VMnAs (vanadium manganese arsenide) in P4/nmm, #129, biaxial ε∥ = +0.75%, (100) plane
functional: DFT-PBEsol
c: 6.405 Å
experimental value: unstrained VMnAs (P4/nmm): a = 3.722, c = 6.483 Å (diffraction)

KScO2 in R-3m, -3% uniaxial strain along [1-100]
functional: DFT-PBEsol
c: 18.29 Å
density: 3.630 g/cm3
average nearest-neighbor distance: 2.249 Å
smallest first-neighbour distance of oxygen: 2.109 Å
maximum first-shell O–neighbour separation r_max: 2.147 Å
strain averaged over the two transverse directions: 0.664 %
experimental value: unstrained KScO2 (α-NaFeO2 type, R-3m): a = 3.22, c = 18.3 Å (powder), density 3.46 g/cm³ (powder)